## ilmenite-type CuVO3 (space group R-3)
r²SCAN results
E_hull (compound itself excluded from the hull): -7 meV atom⁻¹

## ThZnGa (space group Immm)
r2SCAN+rVV10 results
magnetization M: 0.10 μB/atom

## Ge2Cl (space group P-3m1)
r2SCAN+D4, averaged at 300 K results
mean hole effective mass mh*: 0.47 m₀

## AgScO (space group P4/nmm)
r²SCAN results
heat of formation: -2.10 eV atom⁻¹

## YAgTe2 (space group P-3m1), temperature: 300, carriers: holes, doping: 19
r2SCAN's bands with HSE06's correction to the gap (with spin-orbit coupling) results
calculated band gap including spin-orbit coupling: 0.93 eV

## PbBrCl (lead chlorobromide) (space group Pnma)
r2SCAN+rVV10 results
total (electronic + ionic) dielectric constant: 45.7

## CrVO4-type gallium orthophosphate
r²SCAN results
calculated bandgap energy: 4.11 eV
experiment: GaPO4 (P3121): band gap 7.1 eV

## CsAu2Zn (space group R-3m), wavelength: 633, thickness: 10
r2SCAN+rVV10 results
CIE b*: 5
chroma in the L*a*b* color space: 5
fraction of incident solar radiation absorbed by a flat surface: 39 %
luminous transmittance in daylight (10 nm film): 63 %
bandwidth of hyperbolic dispersion: 0.95 eV
variation of reflectance R with polarisation at 633 nm: 63 points